blossite (Cu2V2O7): calculated and measured properties

### Density
| source | value | notes |
|---|---|---|
| r2SCAN+U | 4.01 g/cm³ | calculated |
| r2SCANh | 4.05 g/cm³ | calculated |
| r²SCAN | 4.03 g/cm³ | calculated |
| HSE06 | 3.95 g/cm³ | calculated |
| lab | 3.969 g/cm³ | α, single crystal, measured density |

### Band gap
| source | value | notes |
|---|---|---|
| r²SCAN | 1.38 eV | calculated |
| r2SCAN+U | 1.40 eV | calculated |
| r2SCANh | 2.81 eV | calculated |
| HSE06 | 3.45 eV | calculated |
| lab | 2.13 eV | powder, diffuse reflectance |

### Volume
| source | value | notes |
|---|---|---|
| HSE06 | 13.03 Å³/atom | calculated |
| r2SCAN+U | 12.83 Å³/atom | calculated |
| r2SCANh | 12.72 Å³/atom | calculated |
| r²SCAN | 12.77 Å³/atom | calculated |
| lab | 12.71 Å³/atom | diffraction |